Computed values

We ran DFT (PBEsol) on rock-salt NaI and found that its volume is 32.9 Å³/atom. Experimentally, it has a volume of 33.90 Å³/atom (diffraction).